When Ta8HgSe in P4mm is calculated with r2SCAN+rVV10, the cell volume per atom is 18.7 Å³ per atom.
When AgNiF3 in Imm2 is calculated with r2SCAN+U, the cell volume per atom is 12.6 Å³ per atom.
We ran r2SCAN+rVV10 on LiGaP2S6 in P312 and found that its cell volume per atom is 19.8 Å³ per atom.
When V2Pt in I4/mmm is calculated with DFT-r2SCAN, the cell volume per atom is 14.1 Å³ per atom.
When NiTiO3 in C2 is calculated with r2SCAN+U, the cell volume per atom is 10.8 Å³ per atom. Experiment gives NiTiO3 (R-3) a volume of 10.08 Å³/atom (diffraction).
When LaRh2Ge2 in I4/mmm is calculated with DFT-r2SCAN, the cell volume per atom is 18.7 Å³ per atom.
When HfBr2F in C2/m is calculated with r2SCAN+rVV10, the cell volume per atom is 24.7 Å³ per atom.
We ran DFT-r2SCAN on Ba2Mg4PtHg3 in P4mm and found that its cell volume per atom is 26.8 Å³ per atom.
We ran HSE06+D3 on VOF3 in Imm2 and found that its cell volume per atom is 13.5 Å³ per atom. Experimentally, VOF3 (P21/c) has a volume of 13.02 Å³/atom (183 K, diffraction).
We ran DFT-PBE on Pt2B in P63/mmc and found that its cell volume per atom is 13.0 Å³ per atom.
When W4CrGaB2 in I4/mcm (spin-paired calculation) is calculated with DFT-r2SCAN, the cell volume per atom is 12.3 Å³ per atom.
We ran r2SCAN+rVV10 on ZnIn2P2 in P-6m2 and found that its cell volume per atom is 27.1 Å³ per atom.
We ran r2SCAN+rVV10 on RbAl(CO3)2 in R-3m and found that its cell volume per atom is 11.6 Å³ per atom.
We ran DFT-r2SCAN on Pa2CoP2 in P63/mmc and found that its cell volume per atom is 18.6 Å³ per atom.
When ordered CuFeTe0.5S1.5 in C2 is calculated with DFT-r2SCAN, the cell volume per atom is 19.8 Å³ per atom.
We ran r2SCAN+rVV10 on NaCuTe in P4/nmm and found that its cell volume per atom is 22.1 Å³ per atom. Experimentally, NaCuTe (P4/nmm) has a volume of 22.73 Å³/atom (diffraction).
We ran r2SCANh on FeVO3 in R-3 and found that its cell volume per atom is 10.0 Å³ per atom.
When BeCl2 in I-43m is calculated with r2SCAN0, the cell volume per atom is 52.7 Å³ per atom. As measured, BeCl2 (Ibam) has a volume of 22.58 Å³/atom (diffraction).
When Rb2AgTmCl6 in Fm-3m is calculated with r2SCAN+rVV10, the cell volume per atom is 28.8 Å³ per atom.
We ran DFT-r2SCAN on LiCd4Bi3 in R-3m and found that its cell volume per atom is 29.2 Å³ per atom.
We ran DFT-r2SCAN on BaAg2ZrSe4 in I222 and found that its cell volume per atom is 28.5 Å³ per atom.
We ran DFT-r2SCAN on Hf2NiPt in Pmn21 and found that its cell volume per atom is 17.4 Å³ per atom.
When NaLu2PS2 in P-3m1 is calculated with DFT-r2SCAN, the cell volume per atom is 21.5 Å³ per atom.
When YMn2O5(OH) in P21 is calculated with r2SCAN+rVV10, the cell volume per atom is 10.1 Å³ per atom.